First-principles data

1. Zr$_3$HfSb$_2$P$_2$ (space group P3m1), -0.5% biaxial strain in the (10-10) plane: r2SCAN+SOC calculated band gap 0.0 eV
2. C$_{14}$H$_{10}$ (space group P2$_1$), at 1.5 GPa: DFT-LDA calculated band gap 2.6 eV
3. AlGaO$_3$ (space group R3m): GW (G₀W₀@PBE) calculated band gap 5.0 eV [experiment: AlGaO3 (alloy, R-3c): band gap 6.45 eV (film, XPS energy-loss onset)]
4. C4H5NO4S (space group P-1): HSE06+D3(BJ) calculated band gap 4.7 eV
5. ordered Hg$_{0.25}$Zn$_{0.75}$S (space group P3m1), +2% biaxial strain in the (0001) plane: HSE calculated band gap 1.9 eV
6. LiAs3O8 (space group C2/m): DD-r2SCANH calculated band gap 4.4 eV
7. SnO$_2$ (space group Fd$\bar{3}$m), +4.5% shear strain between [110] and [001]: GLLB-SC calculated band gap 4.3 eV [experiment: unstrained SnO2 (phase not stated): band gap 3.6 eV (bulk, approximate)]
8. CO$_2$ (space group P4$_2$/mnm), started as P42/mnm: HSE06+D3 calculated band gap 8.3 eV
9. C$_8$H$_7$ClO$_2$Ru (space group P$\bar{1}$), at 4 GPa: r2SCAN+rVV10 calculated band gap 2.7 eV
10. Cd2Ta2O7 (space group C2/m), on the lattice of Ca2Ta2O7: HSE calculated band gap 4.7 eV [experiment: unstrained Cd2Ta2O7 (Fd-3m): band gap 3.35 eV]
11. MoKCsOF$_5$ (space group Imm2), +2% biaxial strain in the (010) plane, other dimensions held: GGA-PBEsol calculated band gap 1.1 eV
12. C$_{18}$H$_8$N$_4$O$_2$ (space group C2/m): DSH calculated band gap 3.7 eV
13. GaLiSTe (space group P3m1): HSE06+D3(BJ) calculated band gap 0.0 eV
14. MgCa (space group Pm-3m): GW (G₀W₀@PBE) calculated band gap 0.0 eV
15. AuFe$_2$Nb$_3$ (space group P4/mmm): HSE calculated band gap 0.0 eV
16. RhC$_6$N$_6$H$_3$ (space group P$\bar{3}$1m), +2.4% biaxial strain in the (0001) plane, other dimensions held: GLLB-SC calculated band gap 7.2 eV
17. Ni$_4$Pd$_3$Mn (space group I4/mmm): WC calculated band gap 0.0 eV
18. GaNa$_3$I$_4$ (space group I4/mmm), +3% uniaxial strain along [110], other dimensions held: HSE calculated band gap 2.8 eV
19. GaAgOS (space group P2$_1$/c): MS2 calculated band gap 0.9 eV
20. ordered Mg$_{0.5}$Zn$_{0.5}$S (space group P3m1): evGW0@r2SCAN calculated band gap 4.4 eV
21. C$_{12}$H$_{16}$NiO$_2$S$_8$ (space group P$\bar{1}$): OFR2 calculated band gap 0.6 eV
22. IrZnF$_6$ (space group R$\bar{3}$): vdW-DF-C09 calculated band gap 0.0 eV
23. Co3Al2Si (space group P-3m1): DFT-LDA calculated band gap 0.0 eV
24. In4SnSe8 (space group R3m), +1.5% uniaxial strain along [1-100]: DFT-LDA calculated band gap 0.0 eV